DFT results

At the r²SCAN level, Ti2Co3NiAl6 (I4mm) (at 1.5 GPa) shows a relative volume change of -0.927 %.
At the DFT-LDA level, filled β-cristobalite-type CsTaN2 (Fd-3m) shows a VRH shear modulus G of 31.85 GPa, a Young's modulus (Voigt–Reuss–Hill average) of 87.47 GPa, a C11 of 141.8 GPa, a C12 of 101.4 GPa and a C44 of 43.23 GPa.
According to HSE, orthorhombic MgMn2Se2Te (Imm2, #44) (remark: not the ground state; without LO-TO splitting) has a maximum zone-center phonon frequency (no LO-TO splitting) of 270 cm-1.
According to HSE, monoclinic Zn4SSeTe2 (Cm, #8) has a unit-cell edge length a of 13.75 Å, a b-axis length of 4.145 Å, a c-axis lattice parameter of 7.180 Å, a density ρ of 5.175 g/cc, a mean NN distance of 2.459 Å and a β angle of the conventional unit cell of 100.0 deg.
According to GGA-PBEsol, tetragonal RbZnP (rubidium zinc phosphide) (P4/nmm, #129) has a VRH shear modulus G of 17.59 GPa, a Young's modulus (Voigt–Reuss–Hill average) of 42.88 GPa, a C11 of 76.76 GPa, a C12 of 15.60 GPa, a C13 of 13.49 GPa and a C33 of 24.37 GPa.
At the HSE level, tetragonal intermetallic TaNi2Al (P4/mmm, #123) shows an average volume per atom of 13 Å³/atom.
At the HSE06+D3 level, tetragonal XeF2 (I4/mmm, #139) (external pressure of 4 GPa) (remark: without LO-TO splitting) shows a maximum zone-center phonon frequency (no LO-TO splitting) of 530 cm-1.
At the HSEsol level, cubic intermetallic InCuSn (F-43m, #216) shows a C44 of 25.74 GPa, a Poisson's ratio (Hill) of 0.334, a polycrystalline P-wave velocity of 3.728 km s⁻¹, a shear sound speed (polycrystalline) of 1.864 km s⁻¹ and a Debye temperature derived from elastic moduli of 225.8 K.
According to r²SCAN, orthorhombic Ga5N4P (Imm2, #44) has a wavenumber of the lowest-lying optical phonon at the Brillouin zone centre (negative if imaginary) of 107.7 cm-1.
At the GGA-PBEsol level, tetragonal Rb2CdF4 (rubidium cadmium fluoride) (I4/mmm, #139) ((001) biaxial strain, ε = -0.8%) (remark: without LO-TO splitting) shows a maximum zone-center phonon frequency (no LO-TO splitting) of 431 cm-1.
According to PET-OMat-S (machine-learned potential), α-SnS ((010) biaxial strain, ε = +1.2%) has a wavenumber of the lowest-lying optical phonon at the Brillouin zone centre (negative if imaginary) of 28.46 cm-1, a mean κ_lat (T = 300 K) of 1.699 W m-1 K-1 and an average lattice thermal conductivity of the isotopically pure crystal at room temperature of 1.726 W m-1 K-1. Measurements on unstrained SnS (Pnma) find a thermal conductivity of 2.42 W/(m K) (single crystal, 300 K, light flash and DSC).
According to HSE12s, akimotoite (MgSiO3) has a computed bandgap of 8.7 eV. When MgSiO3 (enstatite, Pbca) is measured, the band gap is 8.8 eV (300 K, normal-incidence specular reflectance).
According to GGA-PBEsol, tetragonal K2BeGeTe4 (I-4, #82) (remark: without LO-TO splitting) has a maximum zone-center phonon frequency (no LO-TO splitting) of 461 cm-1.
According to GGA-PBEsol, monoclinic Mg2SiGeN4 (Pc, #7) has an enthalpy of formation of -1.0 eV per atom.
At the PET-OMat-S (machine-learned potential) level, c-BAs (uniaxial strain ∥ [110]: +0.8%) shows an E_strain of 0.650 meV per atom and a longitudinal stress in uniaxial tension (+) or compression (−) of 2.017 GPa.
At the optB88-vdW level, Y2N (P-3m1) shows a computed bandgap of 0.0 eV.
At the SOGGA level, Sr2Ca2Mg2SbAsP2 (Cm) shows a mixing energy relative to Sr2Ca2Mg2AsP3 and Sr2Ca2Mg2Sb3As in the Cm structure of 11.93 meV per atom.
At the HSE level, monoclinic Sr2MgB2O6 (C2/m, #12) shows a computed direct gap E_g,dir of 6.568 eV. Experimentally, it has an optical gap of 7.21 eV (single crystal, UV cut-off edge in transmission).
According to rigid-ion Morse (force field), α-PbO2-type GeO2 (Pbcn, #60) (sheared by +3.6% between the [001] and [010] axes) (remark: without LO-TO splitting) has a maximum zone-center phonon frequency (no LO-TO splitting) of 941 cm-1. In experiments on unstrained GeO2 (rutile, P42/mnm), the highest zone-centre phonon is 870 cm⁻¹ (B2g Raman).
At the DFT-LDA level, tetragonal CsRbCa2Sb2 (cesium rubidium calcium antimonide) (P4mm, #99) shows a total (electronic + ionic) dielectric constant of 11.
At the rVV10 level, trigonal HfTa2S5Se (P3m1, #156) (remark: without LO-TO splitting) shows a maximum zone-center phonon frequency (no LO-TO splitting) of 344 cm-1.
At the HSE level, hexagonal BeSe (beryllium selenide) (P63/mmc, #194) shows an average volume per atom of 15 Å³/atom.
According to r²SCAN, ZrGa2-type TiAl2 has a unit-cell edge length a of 3.913 Å, a b-axis length of 12.07 Å, a c-axis lattice parameter of 3.993 Å, a density ρ of 3.587 g/cc and a mean NN distance of 2.719 Å. As measured, it has a = 3.959, b = 12.094 Å (diffraction, on the paper's own axes). As measured, TiAl2 (I41/amd) has a density of 3.512 g/cm³ (X-ray density).
At the HSE level, trigonal CsLuCdBr6 (cesium lutetium cadmium bromide) (P312, #149) (remark: without LO-TO splitting) shows a maximum zone-center phonon frequency (no LO-TO splitting) of 172 cm-1.
According to GGA-PBEsol, cubic ordered GaP0.75As0.25 (P-43m, #215) has a wavenumber of the lowest-lying optical phonon at the Brillouin zone centre (negative if imaginary) of 88.56 cm-1, a mean κ_lat (T = 300 K) of 43.98 W m-1 K-1 and an average lattice thermal conductivity of the isotopically pure crystal at room temperature of 45.51 W m-1 K-1.
According to HSE, orthorhombic ordered Cd0.5Zn0.5Te (Pmm2, #25) ((001) biaxial strain, ε = -1%) has a wavenumber of the lowest-lying optical phonon at the Brillouin zone centre (negative if imaginary) of 28.99 cm-1.
According to HSE, rhombohedral KLuS2 (potassium lutetium sulfide) (R-3m, #166) has an average volume per atom of 25 Å³/atom. As measured, it has a volume of 24.61 Å³/atom (301 K, diffraction).
At the MS2 level, monoclinic NaY2AgSe4 (sodium yttrium silver selenide) (P2/m, #10) (external pressure of 3 GPa) shows a computed direct gap E_g,dir of 2.134 eV.
At the SCAN+rVV10 level, orthorhombic InVO4 shows an average volume per atom of 13 Å³/atom. In experiments on it, the volume is 13.53 Å³/atom (diffraction).
At the r²SCAN level, half-Heusler TiIrSb (F-43m, #216) shows a wavenumber of the lowest-lying optical phonon at the Brillouin zone centre (negative if imaginary) of 192.6 cm-1.
At the RS-DDH level, wakefieldite (YVO4) shows a computed bandgap of 5.1 eV. When it is measured, the band gap is 3.8 eV (zircon, single crystal, optical absorption and reflectance).
According to HSE, cubic K2OsZnC6N6 (Fm-3m, #225) has a computed direct gap E_g,dir of 5.037 eV and a median optical transition energy E_med of 9.845 eV.